{"compound": "tetragonal Al2Re2ThB", "space_group": "P4/mmm", "method": "r²SCAN", "theoretical band gap [eV]": 0.00}
{"compound": "SrInAs", "space_group": "Pnma", "method": "r2SCAN+rVV10", "theoretical band gap [eV]": 0.00}
{"compound": "monoclinic Ta2Cr2O11", "space_group": "P21/m", "method": "r2SCAN+U", "theoretical band gap [eV]": 2.34}
{"compound": "cubic Rb2GeF6", "space_group": "Fm-3m", "method": "G0W0 with spin-orbit coupling", "theoretical band gap [eV]": 11.48}
{"compound": "alpha-quartz-type FePO4", "space_group": "P3121", "method": "HSE", "theoretical band gap [eV]": 4.22}
{"compound": "monoclinic Ge3WO6", "space_group": "C2/c", "method": "HSE", "theoretical band gap [eV]": 3.41}
{"compound": "monoclinic GaCuTeS", "space_group": "Cc", "method": "HSEsol", "theoretical band gap [eV]": 1.71}
{"compound": "orthorhombic ZnLa2O4", "space_group": "Cmce", "method": "DD-r2SCANH with spin-orbit coupling", "theoretical band gap [eV]": 3.78}
{"compound": "rhombohedral InAsO3", "space_group": "R3m", "method": "DD-r2SCANH with spin-orbit coupling", "theoretical band gap [eV]": 5.73}
{"compound": "tetragonal AlNaTe2", "space_group": "I4/mcm", "method": "HSE", "theoretical band gap [eV]": 2.02}
{"compound": "rhombohedral Al3CuY2", "space_group": "R-3m", "method": "r²SCAN", "theoretical band gap [eV]": 0.00}
{"compound": "cubic ScHo3O6", "space_group": "Ia-3", "method": "HSE", "remark": "4f levels left out", "theoretical band gap [eV]": 5.38}
{"compound": "tetragonal MgAg2GeO4", "space_group": "I-4", "method": "DD-r2SCANH with spin-orbit coupling", "theoretical band gap [eV]": 2.89}
{"compound": "orthorhombic Sc2TeSe2", "space_group": "Immm", "method": "HSE", "theoretical band gap [eV]": 1.43}
{"compound": "tetragonal Fe3Mn2Si", "space_group": "I41/amd", "method": "r²SCAN", "theoretical band gap [eV]": 0.00}
{"compound": "tetragonal TiHg2O4", "space_group": "P4322", "method": "HSE", "theoretical band gap [eV]": 1.59}
{"compound": "monoclinic Ga2Sc7Te2", "space_group": "C2/m", "method": "GGA-PBEsol", "theoretical band gap [eV]": 0.00}
{"compound": "DySF", "space_group": "P4/nmm", "method": "r2SCAN+rVV10", "remark": "4f levels left out", "theoretical band gap [eV]": 1.64}
{"compound": "SiTe", "space_group": "R3m", "method": "HSE", "theoretical band gap [eV]": 0.18, "experiment": "SiTe (amorphous): optical gap = 1.24 eV (mobility edge to mobility edge transition, pump-probe reflectivity)"}
{"compound": "IrTe6I3", "space_group": "R-3c", "method": "rev-vdW-DF2", "theoretical band gap [eV]": 0.71}
{"compound": "monoclinic Mg3TeSe2", "space_group": "C2/c", "method": "evGW0", "theoretical band gap [eV]": 2.75}
{"compound": "orthorhombic MgBON", "space_group": "Pca21", "method": "HSE", "theoretical band gap [eV]": 6.00}
{"compound": "orthorhombic Al9Rh3Nd2", "space_group": "Cmcm", "method": "r²SCAN", "remark": "4f levels left out", "theoretical band gap [eV]": 0.00}
{"compound": "trigonal Cu2Ni7", "space_group": "P-31m", "method": "r²SCAN", "theoretical band gap [eV]": 0.00}
{"compound": "monoclinic HfIn2S3", "space_group": "P21/m", "method": "HSE", "theoretical band gap [eV]": 0.56}
{"compound": "CaCu5-type Ni5La", "method": "r²SCAN", "theoretical band gap [eV]": 0.00, "experiment": "band gap = 0 eV (a metal, no gap)"}
{"compound": "trigonal Y2BaSe3", "space_group": "P-3m1", "method": "r²SCAN", "theoretical band gap [eV]": 0.00}
{"compound": "Hf3GeN2", "space_group": "P63/mmc", "method": "r²SCAN", "theoretical band gap [eV]": 0.00}
{"compound": "monoclinic Pt2AgSe2S2", "space_group": "P2/m", "method": "HSE", "theoretical band gap [eV]": 0.70}
{"compound": "monoclinic GaK3Te3", "space_group": "P21/c", "method": "DD-r2SCANH with spin-orbit coupling", "theoretical band gap [eV]": 3.08}
{"compound": "pyrochlore Hf2La2O7", "space_group": "Fd-3m", "method": "r²SCAN", "theoretical band gap [eV]": 4.76, "experiment": "Hf2La2O7 (Fd-3m): band gap = 5.6 eV (film, photoconductivity)"}
{"compound": "tetragonal Y3C5", "space_group": "P4/mmm", "method": "r²SCAN", "theoretical band gap [eV]": 0.00}